DFT results

Compound  Space group  Case  Theory  Remark  Result  experiment
Zr<sub>2</sub>IrCo  Cmcm, #63  -  MACE-MPA-0 (machine-learned potential)  -  mean atomic volume 18 Å^3/atom  -
Ti3In2  R-3m  -  DFT (PBEsol)  -  N(E) within ~0.2 eV of E<sub>F</sub> 0.976 states/eV per atom; spin polarisation in the vicinity of the Fermi level -28.30 %; G<sub>VRH</sub> 37.83 GPa; VRH-averaged elastic modulus E 101.7 GPa; elastic tensor component C<sub>11</sub> 194.2 GPa; elastic tensor component C<sub>12</sub> 92.57 GPa  -
mercuric sulfide(100) surface  Pmmn, #59  4.2 Å thick film  r2SCAN meta-GGA  -  calculated band gap 2.0 eV  bulk HgS (P3221): band gap 2.27 eV (roughly, an optical gap, at an unstated temperature)
ScSnO2  R-3m  neutral Sn interstitial, 28-atom cell, from the pure elements  DFT (PBEsol)  doubtful  defect formation enthalpy ΔH<sub>f</sub> 3.5 eV  -
tusionite (MnB<sub>2</sub>SnO<sub>6</sub>)  -  Ga replacing B, substitution level 1/8  OFR2  -  calculated largest energy gap near the Fermi level 1.151 eV; calculated HOMO-LUMO gap 1.151 eV  -
MgNi<sub>2</sub>P<sub>2</sub>(100) surface  I4/mmm, #139  5.7 Å thick film  MACE-MPA-0 (machine-learned potential)  -  surface energy γ 0.9 J/m^2  -
Zr3TaS8  R-3m  sheet, 2 layers  r2SCAN+D3(BJ)  -  WF 5.3 eV  -
FeCo<sub>2</sub>Al<sub>3</sub>  P4/mmm, #123  -  OFR2  -  N(E) within ~0.2 eV of E<sub>F</sub> 0.560 states/eV per atom; spin polarisation in the vicinity of the Fermi level -53.30 %; maximum spin magnetic moment on a single atom 0.468 μB  -
HfZrMoSi<sub>2</sub>  Cmmm, #65  -  HSE06 hybrid DFT  -  ΔH<sub>f</sub> -0.9 eV atom⁻¹  -
Ta<sub>3</sub>W<sub>2</sub>Mo  P2/m, #10  -  DFT (PBEsol)  without LO-TO splitting  highest phonon wavenumber at q = 0 (without LO–TO splitting) 225 cm⁻¹  -
Zr2TiN2  C2/m  (010) surface, 4.6 Å film  HISS  -  N(E) within ~0.2 eV of E<sub>F</sub> 0.357 states/eV per atom  -
antimony phosphide  R3m, #160  nanosheet, 1-layer  PBEsol+D3(BJ)  -  calculated band gap 1.5 eV  -
Mg<sub>4</sub>CuIn  C2/c, #15  Zn replacing Mg (13-fold site), substitution level 1/16  DFT (PBEsol)  -  N(E) within ~0.4 eV of E<sub>F</sub> 0.370 states/eV per atom  -
NiCu<sub>3</sub>Al(11-20) surface  R3m, #160  6.5 Å thick film  DFT (PBEsol)  -  mean nearest-neighbour (NN) spacing 2.426 Å; film thickness (nucleus to nucleus) 5.766 Å; minimum interatomic distance 2.292 Å  -
GeBi<sub>2</sub>Sb<sub>2</sub>Te<sub>7</sub>  P-3m1, #164  As replacing Te (next to 3 Sb), substitution level 1/21  rev-vdW-DF2  doubtful  substitution energy 0.7 eV  -
Na<sub>4</sub>SnSe<sub>4</sub>(001) surface  P-42<sub>1</sub>c, #114  14.5 Å thick film  r2SCAN meta-GGA  -  surface energy γ 0.4 J/m^2  -
Bi<sub>2</sub>AsS<sub>2</sub>(010) surface  C2/m, #12  6.1 Å thick film  PET-OMat-S (machine-learned potential)  -  surface energy γ 0.5 J/m^2  -
Sr3SnGe2F18  Immm  -  WC  doubtful: it includes the strain energy of another functional's geometry  ΔH<sub>f</sub> -3.0 eV atom⁻¹  -
BaMnS2O8  P321  neutral O interstitial, 36-atom cell, from the pure elements  DFT (PBEsol)  -  defect formation enthalpy ΔH<sub>f</sub> 2.0 eV  -
Mg2NiS2O2  Cmmm  -  DFT-LDA  doubtful: the cell and its end members may not have kept one structure  alloy formation enthalpy from the Cmmm parent compounds Mg<sub>2</sub>NiO<sub>4</sub> and Mg<sub>2</sub>NiS<sub>4</sub> 161.1 meV/atom  -
Cs<sub>2</sub>SiH<sub>6</sub>(11-20) surface  P-3m1, #164  11.5 Å thick film  HISS+SOC  -  conduction band minimum below the vacuum level 1.5 eV  -
HfTiN(11-20) surface  P3m1, #156  15.5 Å thick film  DFT (PBEsol)  -  N(E) within ~0.2 eV of E<sub>F</sub> 0.828 states/eV per atom  -
InSb2Se  R3m  -  rVV10  without LO-TO splitting  highest phonon wavenumber at q = 0 (without LO–TO splitting) 166 cm⁻¹  -
Ti<sub>2</sub>V<sub>10</sub>CrMo<sub>3</sub>  Pmmm, #47  -  HISS  -  N(E) within ~0.4 eV of E<sub>F</sub> 0.899 states/eV per atom; alloy formation enthalpy from the I4/mmm parent compounds TiV<sub>5</sub>Mo<sub>2</sub> and TiV<sub>5</sub>Cr<sub>2</sub> -0.201 meV/atom  -
Ba2CdTeO6  Fm-3m  neutral Ba vacancy, 30-atom cell, from the pure elements  SevenNet-l3i5 (machine-learned potential)  -  defect formation enthalpy ΔH<sub>f</sub> 8.5 eV  -
Ca<sub>3</sub>MgF<sub>8</sub>  Immm, #71  -  HSE06 hybrid DFT  -  calculated band gap 8.9 eV  -
RbKZnGe  Amm2, #38  neutral Ge vacancy defect (site 1 of 2), 32-atom supercell  HSE06 hybrid DFT  doubtful: a hybrid seldom loses a moment, so this one has probably kept a false state from its start  calculated largest energy gap near the Fermi level 0.300 eV; calculated HOMO-LUMO gap 0.300 eV; total magnetic moment per cell 0.000 μB; maximum spin magnetic moment on a single atom 0.000 μB  -
In<sub>3</sub>Ga<sub>4</sub>PAs<sub>6</sub>  P1, #1  neutral Ga-on-In antisite defect (next to 3 As and 1 P), 28-atom supercell, referenced to the pure elements  r2SCAN+rVV10  -  defect formation enthalpy ΔH<sub>f</sub> -0.2 eV  -
In2Ga2PSb3  R-3m  neutral Ga-on-Sb antisite (next to 6 Ga), 32-atom cell, from the pure elements  r2SCAN meta-GGA  doubtful  defect formation enthalpy ΔH<sub>f</sub> 0.1 eV  -
CoCr<sub>2</sub>Se<sub>4</sub>(110) surface  C2/m, #12  10.2 Å thick film  DFT (PBEsol)  doubtful  WF 5.0 eV  -
WMoCuAl5  P4/mmm  -  WC  -  N(E) within ~0.4 eV of E<sub>F</sub> 0.190 states/eV per atom  -
Co<sub>4</sub>Ni<sub>3</sub>  P6<sub>3</sub>/m, #176  neutral Ni-on-Co antisite defect (next to 7 Co and 5 Ni), 28-atom supercell  HSE06 hybrid DFT  doubtful: the cells may be in different spin or electronic states, so their differences needn't come from the stated change  N(E) within ~0.4 eV of E<sub>F</sub> 0.224 states/eV per atom; spin polarisation in the vicinity of the Fermi level -3.74 %; total magnetic moment per cell 40.92 μB; maximum spin magnetic moment on a single atom 2.163 μB  -